DFT results

crystal & symmetry & expt. & method & volume per atom [A^3/atom] \\
\hline
Rh5Sc3Si2 & P4/mbm & - & r2SCAN & 15.6 \\
GaSn2Sr8 & C2/m & - & r2SCAN & 39.9 \\
Ge6NV10 & P-31m & - & r2SCAN & 13.3 \\
Pt4YZn8 & I4/mmm & - & r2SCAN & 15.8 \\
C40H24N2Ni2O10 & P-1 & - & r2SCAN+rVV10 & 11.2 \\
C17H14ClN3O4 & C2/c & - & r2SCAN+rVV10 & 9.6 \\
CoMn5Se12 & C2/m & - & r2SCAN+rVV10 & 20.6 \\
Mn13Si2 & P-1 & - & r2SCAN & 13.1 \\
Na2Cu2ThSe4 & C2/m & - & r2SCAN & 23.4 \\
Ti5Mo & P-1 & - & r2SCAN & 16.8 \\
AgSScSe & Cm & - & r2SCAN & 20.8 \\
C9H10Cl2CuN2 & P-1 & volume = 12.22 Å³/atom (298 K, diffraction) & r2SCAN+rVV10 & 11.0 \\
Au3NbZn2 & P4/mmm & - & r2SCAN & 16.2 \\
Nb3ReTa4 & P4/mmm & - & r2SCAN & 17.5 \\
spinel MnS4Yb2 & - & - & r2SCAN & 23.4 \\
Li6Pt2Cu & R-3m & - & r2SCAN & 13.3 \\
As2CaCr2 & I4/mmm & - & r2SCAN & 19.4 \\
Cl8Fe2Li3 & C2/m & - & r2SCAN+U & 21.5 \\
MoW6Zr & P4/mmm & - & r2SCAN & 16.4 \\
HgO4Pu & P21/c & - & r2SCAN+U & 16.6 \\
Ag2Cl9K3Pb & P-3m1 & - & r2SCAN+rVV10 & 28.0 \\
V-phase Nb4Ni4Si7 & - & - & r2SCAN & 13.1 \\
HfMg4Pt15 & P4/mmm & - & r2SCAN & 15.3 \\
CNb2 & Pnnm & - & r2SCAN & 14.0 \\
L12 Ir3Ti & Pm-3m & volume = 14.21 Å³/atom (diffraction) & r2SCAN & 14.3 \\
tetragonal Fe8O23Sr8 & - & volume = 11.79 Å³/atom (diffraction) & r2SCAN+U & 11.8 \\
IMnSbTe2 & C2/m & - & r2SCAN+rVV10 & 31.5 \\
B4Nb3V3 & Amm2 & - & r2SCAN & 11.3 \\
Ga5PdRh4 & P4/mmm & - & r2SCAN & 13.8 \\
ScPdPt & P63/mmc & - & r2SCAN & 16.3 \\
C2CuNb4S4 & P3m1 & - & r2SCAN+rVV10 & 15.2 \\
Ra4LaIr3O12 & C2/m & - & r2SCAN & 15.8 \\